DFT results

* rhombohedral ordered Ga<sub>0.5</sub>Al<sub>1.5</sub>O<sub>3</sub> in R3, +2.4% biaxial strain in the (0001) plane: DFT-PBE unit cell dimension a 4.989 Å, c-axis lattice parameter 13.08 Å, ρ<sub>calc</sub> 4.357 g/cm^3, average nearest-neighbour interatomic distance 1.915 Å, minimum first-shell distance around Ga 1.956 Å, maximum first-shell Ga–neighbour separation r<sub>max</sub> 2.145 Å
* HfZrCN in P2/m, P2/m order with 67% unlike pairs: DFT-PBEsol unit cell dimension a 5.611 Å, b-axis lattice constant 3.243 Å, c-axis lattice parameter 10.76 Å, ρ<sub>calc</sub> 10.19 g/cm^3, average nearest-neighbour interatomic distance 2.288 Å
* rhombohedral Pt<sub>2</sub>Te<sub>3</sub> in R-3m, +3.6% uniaxial strain along [0001]: PBE+D3(BJ) unit cell dimension a 3.990 Å, c-axis lattice parameter 51.76 Å, ρ<sub>calc</sub> 10.79 g/cm^3, average nearest-neighbour interatomic distance 2.662 Å, minimum first-shell distance around Pt 2.617 Å, maximum first-shell Pt–neighbour separation r<sub>max</sub> 2.736 Å; vs measured: unstrained Pt2Te3 (R-3m): a = 4.003, c = 50.89 Å (diffraction)
* orthorhombic EuPtCd in Pnma: PBE+U unit cell dimension a 7.546 Å, b-axis lattice constant 4.419 Å, c-axis lattice parameter 8.762 Å; vs measured: a = 7.413 Å (Guinier powder X-ray diffraction, on the paper's own axes)
* CuPt-ordered GaAlAs2 in R3m: DFT-PBE unit cell dimension a 4.061 Å, c-axis lattice parameter 19.89 Å, ρ<sub>calc</sub> 4.325 g/cm^3, average nearest-neighbour interatomic distance 2.484 Å
* trigonal ordered MgSe<sub>0.25</sub>Te<sub>0.75</sub> in P3m1, -0.5% biaxial strain in the (0001) plane: DFT (LDA) unit cell dimension a 4.411 Å, c-axis lattice parameter 14.46 Å, ρ<sub>calc</sub> 3.811 g/cm^3, average nearest-neighbour interatomic distance 2.672 Å, minimum first-shell distance around Se 2.543 Å, maximum first-shell Se–neighbour separation r<sub>max</sub> 2.626 Å
* Sr7CaTi8O24 in Pm-3m, +1% biaxial strain in the (111) plane: DFT-PBE unit cell dimension a 7.905 Å, ρ<sub>calc</sub> 4.776 g/cm^3, average nearest-neighbour interatomic distance 2.130 Å, minimum first-shell distance around Sr 2.772 Å, maximum first-shell Sr–neighbour separation r<sub>max</sub> 2.830 Å, perpendicular strain ε<sub>⊥</sub> along the (111) normal -0.624 %
* SnGeSe4 in P-3m1: PBE+D3(BJ) unit cell dimension a 3.774 Å, c-axis lattice parameter 22.84 Å, ρ<sub>calc</sub> 5.978 g/cm^3, average nearest-neighbour interatomic distance 2.670 Å
* hexagonal ordered W<sub>0.75</sub>Mo<sub>0.25</sub>Se<sub>2</sub> in P-6m2: rVV10 unit cell dimension a 3.353 Å, c-axis lattice parameter 26.34 Å, ρ<sub>calc</sub> 8.285 g/cm^3, average nearest-neighbour interatomic distance 2.572 Å
* NbSb2 in C2/m, +1.6% biaxial strain in the (010) plane: DFT-r2SCAN unit cell dimension a 10.45 Å, b-axis lattice constant 3.632 Å, c-axis lattice parameter 8.532 Å, ρ<sub>calc</sub> 7.974 g/cm^3, average nearest-neighbour interatomic distance 2.886 Å, minimum first-shell distance around Sb 2.854 Å; vs measured: NbSb2 (monoclinic marcasite-type, C2/m): a = 10.23, b = 3.63 Å (ceramic, 300 K, powder XRD, on the paper's own axes); unstrained NbSb2 (monoclinic, C2/m): density = 8.22 g/cm³
* monoclinic Pb<sub>7</sub>GeO<sub>8</sub> in Cm, +2% biaxial strain in the (001) plane: rev-vdW-DF2 unit cell dimension a 5.197 Å, b-axis lattice constant 5.030 Å, c-axis lattice parameter 23.18 Å, ρ<sub>calc</sub> 9.047 g/cm^3, average nearest-neighbour interatomic distance 2.184 Å, minimum first-shell distance around Ge 1.880 Å
* In2PAs in P3m1: DFT (LDA) unit cell dimension a 4.178 Å, c-axis lattice parameter 20.64 Å, ρ<sub>calc</sub> 5.357 g/cm^3, average nearest-neighbour interatomic distance 2.555 Å
* hexagonal WSeTe in P-6m2: rev-vdW-DF2 unit cell dimension a 3.415 Å, c-axis lattice parameter 13.62 Å, ρ<sub>calc</sub> 9.428 g/cm^3, average nearest-neighbour interatomic distance 2.644 Å, minimum first-shell distance around Se 2.570 Å, maximum first-shell Se–neighbour separation r<sub>max</sub> 2.570 Å
* trigonal Cu<sub>2</sub>CdSnO<sub>4</sub> in P-3m1, +1.6% biaxial strain in the (11-20) plane: DFT-r2SCAN unit cell dimension a 3.435 Å, c-axis lattice parameter 11.73 Å, ρ<sub>calc</sub> 5.952 g/cm^3, average nearest-neighbour interatomic distance 1.918 Å, minimum first-shell distance around Sn 2.206 Å, maximum first-shell Sn–neighbour separation r<sub>max</sub> 2.236 Å
* Cs2PdI2F4 in C2/m, +0.5% uniaxial strain along [010]: DFT-PBE (remark: doubtful: the cell may not be fully relaxed) unit cell dimension a 10.89 Å, c-axis lattice parameter 8.835 Å, ρ<sub>calc</sub> 4.036 g/cm^3, average nearest-neighbour interatomic distance 2.412 Å, minimum first-shell distance around Pd 1.983 Å, maximum first-shell Pd–neighbour separation r<sub>max</sub> 1.983 Å
* laffittite (AgHgAsS<sub>3</sub>), -4.5% biaxial strain in the (001) plane: DFT-r2SCAN unit cell dimension a 6.397 Å, b-axis lattice constant 10.83 Å, c-axis lattice parameter 8.136 Å, ρ<sub>calc</sub> 6.047 g/cm^3, average nearest-neighbour interatomic distance 2.318 Å, minimum first-shell distance around S 2.240 Å; vs measured: AgHgAsS3 (Cc): a = 6.643, c = 7.732 Å (X-ray diffraction, on the paper's own axes); unstrained AgHgAsS3 (laffittite, Cc): density = 6.15 g/cm³ (calculated from lattice parameters, X-ray)
* tetragonal HfO<sub>2</sub>: DFT-PBEsol unit cell dimension a 3.565 Å, c-axis lattice parameter 5.144 Å, ρ<sub>calc</sub> 10.69 g/cm^3, average nearest-neighbour interatomic distance 2.067 Å, minimum first-shell distance around Hf 2.067 Å, maximum first-shell Hf–neighbour separation r<sub>max</sub> 2.067 Å; vs measured: HfO2 (phase not stated): density = 10.2 g/cm³
* NaLiNb2O6 in R3: DFT-PBEsol unit cell dimension a 5.335 Å, c-axis lattice parameter 13.80 Å, ρ<sub>calc</sub> 4.565 g/cm^3, average nearest-neighbour interatomic distance 1.957 Å, minimum first-shell distance around Na 2.294 Å, maximum first-shell Na–neighbour separation r<sub>max</sub> 2.506 Å
* orthorhombic CuTaS<sub>3</sub> in Pnma, -1% biaxial strain in the (001) plane: DFT-PBEsol unit cell dimension a 9.296 Å, b-axis lattice constant 3.439 Å, c-axis lattice parameter 11.80 Å, ρ<sub>calc</sub> 6.000 g/cm^3, average nearest-neighbour interatomic distance 2.267 Å, minimum first-shell distance around Ta 2.300 Å; vs measured: CuTaS3 (Pnma): a = 9.49, b = 3.53, c = 11.82 Å (diffraction, on the paper's own axes)
* Ni5Au2 in C2/m: DFT-PBE unit cell dimension a 8.378 Å, b-axis lattice constant 3.661 Å, c-axis lattice parameter 5.965 Å, ρ<sub>calc</sub> 12.61 g/cm^3, average nearest-neighbour interatomic distance 2.592 Å, conventional unit cell angle β 98.37 °
* Pb3CdS2Te2 in P4/mmm: DFT-PBE unit cell dimension a 4.363 Å, c-axis lattice parameter 12.61 Å, ρ<sub>calc</sub> 7.286 g/cm^3, average nearest-neighbour interatomic distance 3.083 Å
* wurtzite ZnTe in P63mc, +0.5% biaxial strain in the (0001) plane: DFT-PBE unit cell dimension a 4.381 Å, c-axis lattice parameter 7.157 Å, ρ<sub>calc</sub> 5.386 g/cm^3, average nearest-neighbour interatomic distance 2.683 Å, minimum first-shell distance around Te 2.683 Å, maximum first-shell Te–neighbour separation r<sub>max</sub> 2.683 Å; vs measured: unstrained ZnTe (P63mc): a = 4.27, c = 6.99 Å (diffraction); unstrained ZnTe (sphalerite type, F-43m): density = 5.641 g/cm³ (298 K, X-ray diffraction)
* monoclinic GeO<sub>2</sub> in C2/c, +0.5% biaxial strain in the (001) plane: DFT-PBEsol unit cell dimension a 9.229 Å, b-axis lattice constant 4.989 Å, c-axis lattice parameter 9.034 Å, ρ<sub>calc</sub> 3.656 g/cm^3, average nearest-neighbour interatomic distance 1.738 Å, minimum first-shell distance around O 1.722 Å; vs measured: unstrained GeO2 (phase not stated): density = 4.25 g/cm³
* monoclinic FeCoB<sub>2</sub> in P2<sub>1</sub>/m, +1.2% biaxial strain in the (010) plane: DFT-PBEsol unit cell dimension a 3.946 Å, b-axis lattice constant 2.995 Å, c-axis lattice parameter 5.577 Å, ρ<sub>calc</sub> 7.334 g/cm^3, average nearest-neighbour interatomic distance 1.974 Å, minimum first-shell distance around Fe 2.104 Å
* tetragonal ordered W<sub>0.5</sub>Mo<sub>0.5</sub>O<sub>3</sub> in P4cc, +0.5% biaxial strain in the (001) plane: DFT-PBEsol unit cell dimension a 5.223 Å, c-axis lattice parameter 7.937 Å, ρ<sub>calc</sub> 5.764 g/cm^3, average nearest-neighbour interatomic distance 1.817 Å, minimum first-shell distance around O 1.716 Å, maximum first-shell O–neighbour separation r<sub>max</sub> 1.903 Å
* C40 VSi<sub>2</sub>, -4.5% uniaxial strain along [11-20]: DFT-PBE unit cell dimension a 4.542 Å, c-axis lattice parameter 6.407 Å, ρ<sub>calc</sub> 4.792 g/cm^3, average nearest-neighbour interatomic distance 2.486 Å, minimum first-shell distance around V 2.500 Å, maximum first-shell V–neighbour separation r<sub>max</sub> 2.695 Å; vs measured: unstrained VSi2 (CrSi2 type, P6222): density = 4.71 g/cm³ (X-ray); unstrained VSi2 (hexagonal, P6222): a = 4.572 Å
* monoclinic ordered Sb<sub>2</sub>S<sub>1.5</sub>Te<sub>1.5</sub> in C2/m, -1.2% uniaxial strain along [001]: PBE+D3(BJ) unit cell dimension a 20.24 Å, b-axis lattice constant 4.083 Å, c-axis lattice parameter 6.822 Å, ρ<sub>calc</sub> 5.710 g/cm^3, average nearest-neighbour interatomic distance 2.765 Å, minimum first-shell distance around S 2.588 Å
* rhombohedral PtCo<sub>3</sub>SnS<sub>2</sub> in R-3m, +0.8% uniaxial strain along [0001]: DFT-PBEsol unit cell dimension a 5.163 Å, c-axis lattice parameter 13.21 Å, ρ<sub>calc</sub> 9.060 g/cm^3, average nearest-neighbour interatomic distance 2.276 Å, minimum first-shell distance around Co 2.138 Å, maximum first-shell Co–neighbour separation r<sub>max</sub> 2.138 Å
* KCdI3 in Pm-3m, at 8 GPa: DFT-r2SCAN unit cell dimension a 5.532 Å, ρ<sub>calc</sub> 5.221 g/cm^3, average nearest-neighbour interatomic distance 2.995 Å, minimum first-shell distance around Cd 2.766 Å, maximum first-shell Cd–neighbour separation r<sub>max</sub> 2.766 Å, change in cell volume -19.29 %
* orthorhombic CuGaSe<sub>2</sub> in Pmn2<sub>1</sub>, +2% biaxial strain in the (100) plane: DFT (LDA) unit cell dimension a 3.874 Å, b-axis lattice constant 7.954 Å, c-axis lattice parameter 5.620 Å, ρ<sub>calc</sub> 5.585 g/cm^3, average nearest-neighbour interatomic distance 2.369 Å, minimum first-shell distance around Ga 2.357 Å; vs measured: unstrained CuGaSe2 (chalcopyrite, I-42d): density = 5.56 g/cm³
* NiAsSe in P213, at 8 GPa: DFT-PBE unit cell dimension a 5.748 Å, ρ<sub>calc</sub> 7.434 g/cm^3, average nearest-neighbour interatomic distance 2.380 Å, minimum first-shell distance around As 2.370 Å, maximum first-shell As–neighbour separation r<sub>max</sub> 2.473 Å, change in cell volume -6.488 %; vs measured: NiAsSe (P213) at ambient pressure: a = 5.847 Å (diffraction); NiAsSe (jolliffeite, Pa-3) at ambient pressure: density = 7.1 g/cm³ (calculated from X-ray cell)
* tetragonal MgSnGe<sub>2</sub>O<sub>4</sub> in I4mm: rev-vdW-DF2 unit cell dimension a 3.731 Å, c-axis lattice parameter 17.81 Å, ρ<sub>calc</sub> 4.720 g/cm^3, average nearest-neighbour interatomic distance 2.058 Å